Simulation summary

Formula; Space group; System; measured; Method; Remark; Result
Sr2Ta2O7; Cmcm; +3.38% shear strain between [100] and [001]; -; r2SCAN meta-GGA; -; "average nearest-neighbour interatomic distance 2.039 angstrom; minimum first-shell distance around Sr 2.451 angstrom; longest Sr bond length in the first coordination shell 2.874 angstrom"
tetragonal potassium azide; -; -; formation enthalpy -0.33 kcal/mol; r²SCAN+D3(BJ); -; E_f -0.24 eV atom⁻¹
LiScSTe; P3m1; -; -; GGA-PBEsol; doubtful; static k value 15.9
Mg4CdZnS6; P2/m; -; -; GGA-PBEsol; -; "transverse wave speed cT in a polycrystalline solid 3.594 km s⁻¹; Debye temperature derived from elastic moduli 457.3 K"
LaTlSe2; R-3m; -; -; r2SCAN meta-GGA; -; "ε∞ (isotropic average) 6.904; isotropically averaged refractive index n(λ → ∞) 2.627; Δn (ne − no) 0.022"
Mg2La2Ag3AuGa2; C2; -; -; GGA-PBEsol; -; "near-Fermi-level density of states (DOS, window half-width ≈ 0.2 eV) 0.618 states/eV per atom; G_VRH 15.47 GPa; Hill-averaged Young's modulus 43.18 GPa; Voigt-Reuss-Hill Poisson ratio ν_VRH 0.396; aggregate compressional wave velocity VP 3.435 km s⁻¹; transverse wave speed cT in a polycrystalline solid 1.428 km s⁻¹"
HfRu2TiO8; Cmm2; -; -; HSE06 hybrid DFT; -; calculated band gap 0.00 eV
CaSiO3 (calcium metasilicate); Imma; -; -; HSE06 hybrid DFT; -; calculated direct band gap 6.037 eV
Zn4S3Se; Pmm2; -; -; GGA-PBEsol; -; V/N 20.0 Å³/atom
AlB5P5As; Pm; -; -; r2SCAN meta-GGA; -; "minimum first-shell distance around P 1.966 angstrom; longest P bond length in the first coordination shell 2.264 angstrom"
RhNiCd2; P4/mmm; -; -; HSE06 hybrid DFT; -; E_f -0.12 eV atom⁻¹
ZnHgS2; P3m1; on the lattice of ZnHgSe2; -; SevenNet-l3i5+D3(BJ) (machine-learned potential); -; lowest ω_opt(Γ) (< 0 if imaginary) 27.41 cm^-1
Na2SnZrSeS3; Pm; -; -; GGA-PBEsol; -; "G_VRH 28.27 GPa; Hill-averaged Young's modulus 69.42 GPa; frequency of the highest optical mode at Γ in the computed cell 279.0 cm^-1; mixing energy relative to Na2SnZrSe4 and Na2SnZrS4 in the P2/m structure 5.575 meV per atom; Voigt-Reuss-Hill Poisson ratio ν_VRH 0.228; aggregate compressional wave velocity VP 4.456 km s⁻¹"
NbIr3Si4; R3; -; -; HSE06 hybrid DFT; -; "elastic tensor component C33 252.8 GPa; elastic tensor component C44 79.64 GPa; Voigt-Reuss-Hill Poisson ratio ν_VRH 0.296; aggregate compressional wave velocity VP 4.915 km s⁻¹; transverse wave speed cT in a polycrystalline solid 2.646 km s⁻¹; Debye temperature derived from elastic moduli 363.0 K"
BaAl2O4; I41/a; -; BaAl2O4 (P6322): volume 14.88 Å³/atom (diffraction); r²SCAN+D3(BJ)-ATM; -; V/N 13.1 Å³/atom
MnP-type nickel monosilicide; Pnma; -1% uniaxial strain along [001]; "NiSi (Pnma): a = 5.18, b = 3.34, c = 5.62 Å (diffraction, on the paper's own axes); unstrained NiSi (B31 (MnP type), Pnma): density 5.86 g/cm³"; r2SCAN meta-GGA; -; "length of lattice vector a 5.119 angstrom; b-axis lattice constant 3.366 angstrom; cell length c 5.503 angstrom; D_calc 6.080 g/cm³; average nearest-neighbour interatomic distance 2.262 angstrom; minimum first-shell distance around Ni 2.262 angstrom"
TiAgAl2; P4mm; -; -; AM05; -; V/N 16.0 Å³/atom
Cs3F2I; P-3m1; -; -; r²SCAN+SOC; -; V/N 35.1 Å³/atom
InAl2N3; I-4m2; -0.5% biaxial strain in the (001) plane; -; GGA-PBEsol; -; V/N 11.9 Å³/atom
double perovskite strontium aluminum niobate; -; +4.5% uniaxial strain along [111], other dimensions held; -; TASK; -; calculated band gap 3.75 eV
Hf2ScN; P63/mmc; on the lattice of Hf2InN; -; MS1; -; near-Fermi-level density of states (DOS, window half-width ≈ 0.2 eV) 0.699 states/eV per atom
L12 AuNi3; -; -; -; SCAN; -; E_f 0.06 eV atom⁻¹
LiRhTe2; R-3m; -; -; PET-MAD-S 1.6 (machine-learned potential); -; lowest ω_opt(Γ) (< 0 if imaginary) 101.2 cm^-1
In5GaP5As; P3m1; -; -; HSE06 hybrid DFT; doubtful: it includes the strain energy of another functional's geometry; E_f -0.34 eV atom⁻¹
MgCN2 (magnesium cyanamide); R-3m; +1.5% shear strain between [11-20] and [1-100]; -; GW (G₀W₀@r²SCAN); -; calculated band gap 6.52 eV
Mn3Rh; Pm-3m; +2.25% biaxial strain in the (001) plane, other dimensions held; -; MACE-MPA-0 (machine-learned potential); -; "strain energy Es 8.566 meV per atom; mean biaxial stress (tension positive) 4.511 GPa"
La2ScCu; P4mm; -; -; DFT-LDA; -; V/N 24.0 Å³/atom
As2Se3; P-3m1; -; As2Se3 (P21/c): volume 25.62 Å³/atom (diffraction); DFT-LDA; -; V/N 22.2 Å³/atom
Ti2TaSb; P4/mmm; -; -; GGA-PBEsol; -; "near-Fermi-level density of states (DOS, window half-width ≈ 0.2 eV) 0.703 states/eV per atom; average vF 3.466 10⁵ m/s; G_VRH 80.59 GPa; Hill-averaged Young's modulus 204.8 GPa; elastic tensor component C11 227.8 GPa; elastic tensor component C12 120.4 GPa"
HfZr2TiO8; Cmm2; -; -; B3PW91; -; calculated band gap 4.55 eV
TiNbCu3Al; Amm2; on the lattice of TiNbRu3Al; -; r2SCAN meta-GGA; -; "average nearest-neighbour interatomic distance 2.584 angstrom; mean first-shell distance at the Cu site 2.822 angstrom"
Y2Co2In; Immm; -; -; HSE06 hybrid DFT; "doubtful: the run may have ended in a false, metastable or unconverged electronic or spin state; without LO-TO splitting"; highest-frequency Γ mode without LO–TO splitting 168 cm^-1